Computed values

According to HSE06 (relaxed in HSE06), oxygen vacancy in amorphous indium–gallium oxide (In:Ga atomic ratio 1:5) (180-atom sample no. 5, Fermi level at the conduction band minimum, against ½O2) (remark: a learned potential made the glass; not checked against measurements; corrected for the glass's own relaxation) has a lowest defect formation energy over all sites, charge state +2 of 3.10 eV and a lowest defect formation energy over all sites, charge state 0 of 2.55 eV.
At the PBEsol + Landauer transport level, the boundary in a bicrystal of WC-type MoP twinned on (41$\bar{5}$3) (remark: the same calculation in r2SCAN missed its lab check on pure metals' clean boundaries) shows a RA of 2.19 fΩ m², an average electron reflection coefficient of 59.5 % and an area-normalised Landauer conductance, G/A of 0.2714 ×10¹⁵ S/m².
At the DFT-r2SCAN level, vulcanite CuTe in Pmmn (axes a < b < c) (remark: without dispersion, so weakly bound layers or chains may lie too far apart; the lattice has imaginary phonons at 295 K in one or more functionals) shows a unit cell dimension a of 3.295 Å, a b of 3.979 Å and a lattice parameter c of 7.344 Å. As measured, it has a = 3.1, b = 4.02, c = 6.86 Å (diffraction, on the paper's own axes).
According to PBEsol ΔSCF on r2SCAN+rVV10 geometries, a Mg atom (bonded to 10 C) of gaseous bis(ethylcyclopentadienyl)magnesium (Mg(EtCp)2) (isolated molecule) (remark: its lab check passed, but lacked some of these elements; its calibration, in a metal, may not carry over) has a Mg 2p3/2 BE (vs. E$_{vac}$, one-point calibration to experiment) of 56.19 eV.
According to rev-vdW-DF2, an ordered monolayer of the silanetriol C6H8O3Si (O-H* + R-Si(OH)3 → O-Si(OH)2R* + H2O, R = phenyl) on α-quartz SiO2(0001) with 9.7 geminal silanols per nm² (3.25 molecules per nm², 2 per cell) (remark: not checked against measurements; the silanes aren't cross-linked) has an average reaction energy per adsorbate (uncoated surface and gas as reference, negative = favourable) of -0.64 eV and a ΔE$_{rxn}$ per unit area (vs uncoated surface + gas, negative if exothermic) of -2.1 eV/nm².
At the DFT-r2SCAN level, the Lu-Pd-In compound Lu$_2$Pd$_2$In in #127 shows a unit cell dimension a of 7.635 Å and a lattice parameter c of 3.566 Å.
According to r2SCAN+rVV10//rev-vdW-DF2, the reaction Ru(C6H6)(chd)* + O* → Ru(C6H6)* + cyclo[CH(O)CH2CH2CHCHCH]* on Ru(0001) (chd: 1,3-cyclohexadiene) (remark: this method puts whole depositions too far uphill) has a reaction energy at infinite separation of the adsorbed species of -1.48 eV.
According to ωB97M-V//ωB97X-D3(BJ), gaseous Te2 (name: ditellurium) has an energy change on structural relaxation of the anion after vertical electron attachment of -0.14 eV.
According to HSE06 on r2SCAN+rVV10 geometries, wurtzite Al0.83Sc0.17N with Y on 2.08% of the cation sites (stress-free, one quasi-random Al39Sc8YN48 cell, lowest unconstrained path found for polarization reversal in 48 formula units) has a calculated E$_g$ (at the transition state) of 4.52 eV.
According to PBE0-D3(BJ)//ωB97X-D3(BJ), the gas-phase ion-pair formation e⁻ + PMe3 → PMe2⁺ + CH3⁻ + e⁻ (remark: not checked against measurements) has a thermochemical threshold E$_{th}$(0 K) of 11.07 eV.
According to rev-vdW-DF2, the step in which adsorbed CH$_2$CHCHCH$_2$ and adsorbed O react to give adsorbed CH$_2$CHCCH$_2$ and adsorbed OH on Rh(111) (remark: not checked against measurements) has a reaction energy at infinite separation of the adsorbed species of 0.25 eV.
At the r2SCAN+rVV10//rev-vdW-DF2 level, the reaction Ir(acac)3* + H* → Ir(acac)2* + Hacac* on Ir(111) (Hacac: acetylacetone (enol), acac: acetylacetonate) (remark: the same calculation in rev-vdW-DF2 missed its lab check; the barrier may be far too high, as the path may not begin at the reactant's lowest pose; only an estimate, as no saddle converged) shows a reaction barrier referenced to the separately adsorbed reactants of 1.44 eV.
At the r2SCAN molecular dynamics level, the recoil ejection of Cl from the surface of H-capped Si(111) (one H per first-layer Si) functionalized with 7.8 Cl per nm² by displacement of H (kick along the outward normal to the Cl atom, which has 1 Cl-Si bond to the surface and is outermost, 1.15 nm² cell at 0 K, one trajectory after a recoil of 4.972 eV) shows a normal component of the Cl kinetic energy after 10.26 fs of 3.93 eV, a normal component of the Cl kinetic energy after 23.04 fs of 2.52 eV, a normal component of the Cl kinetic energy after 39.4 fs of 1.42 eV, a normal component of the Cl kinetic energy after 57.49 fs of 0.82 eV and a normal component of the Cl kinetic energy after 85.31 fs of 0.53 eV.
At the LC-ωPBE-D3(BJ)/SMD//B3LYP-D4 level, the reaction of HBr with GaCl$_2$(PH$_2$)(H$_2$O) in water to give PH$_3$ and GaBrCl$_2$(H$_2$O) (undissociated molecules at 1 mol/L in pure water, no explicit solvent) (remark: checked against only a few measurements) shows a ΔG at 25 °C of -73.7 kJ mol⁻¹.
At the rev-vdW-DF2 level, the reaction MoH2Cp2(g) + 5/6 (CH3)3CNH2(g) → Mo(s) + 7/3 cyclo[CH2CH2CH2CHCH](g) + 5/6 CH3CN(g) (remark: this method missed its lab check, putting depositions too far uphill) shows an electronic energy of reaction of 0.10 eV, a reaction free energy ΔG(T = 200 °C, p$_i$ = 1 bar for each gas) of -0.95 eV, a reaction free energy ΔG(T = 300 °C, p$_i$ = 1 bar for each gas) of -1.18 eV and a reaction free energy ΔG(T = 400 °C, p$_i$ = 1 bar for each gas) of -1.41 eV.
According to HSE06-D3(BJ)//r2SCAN+rVV10, the reaction Al(NMe2)* + F* + Ga(NMe2)3(g) → Al(NMe2)2* + GaF(NMe2)2(g) at a top Al atom (originally bonded to 2 O and 2 F) on amorphous-phase Al$_2$O$_3$, θ(F) = 7.2 nm⁻² (1.11 nm² cell) (remark: not checked against measurements; a state may be metastable; one patch of a glass that a learned potential made; the surface is metastable, as it has a lower form) has a reaction energy for uptake of the ligand of 0.46 eV.